DFT results

formula; space group; method; result; experiment
PbAu2S2; I41/amd; optB86b-vdW; volume per atom 23.7 Å³/atom; -
Li3PS4; Pmc21; DD-r2SCANH; calculated E_gap 4.96 eV; -
AgKF6; R-3; DFT-HSE06; calculated direct band gap 3.59 eV; -
FeCaF6; C2; r2SCAN+U; volume per atom 13.8 Å³/atom; -
PdBF7; P3m1; DFT-r2SCAN; volume per atom 12.8 Å³/atom; -
Na2Ag2ZnTe3; P63mc; DFT-r2SCAN; K0 37 GPa; -
CrNaF3 perovskite; P-1; r2SCAN+U; "density ρ 3.45 g/cc; ΔE vs. competing phases 60 meV atom⁻¹"; -
FeCaO3; P21/m; r2SCAN+U; "maximum on-site magnetic moment 3.28 μ_B; saturation magnetic polarisation Js 0.00 T; min(E_non-FM) − EFM -57 meV per magnetic atom"; FeCaO3 (Pnma): ordered moment 3.5 μB (for Fe, the larger of two Fe moments, in a spiral model, at 15 K, by neutron diffraction, on a powder)
Eu2CN2F2; I4/mmm; r2SCAN+U, with Eu²⁺ and U = 5 eV; "position of the lowest unoccupied 4f level (r2SCAN+U) 12.2 eV; highest filled 4f level in r2SCAN+U 1.5 eV"; -
TiTlCl3; C2/c; r2SCAN+U+rVV10; "density ρ 4.68 g/cc; ΔE vs. competing phases -12 meV atom⁻¹"; -
chalcopyrite GaCuSe2; -; DFT-PBEsol; density ρ 5.63 g/cc; density 5.56 g/cm³ (chalcopyrite)
Bi2Ba2Te2S3; P-4m2; r2SCAN+rVV10; total magnetic moment per atom 0.00 Bohr magnetons per atom; -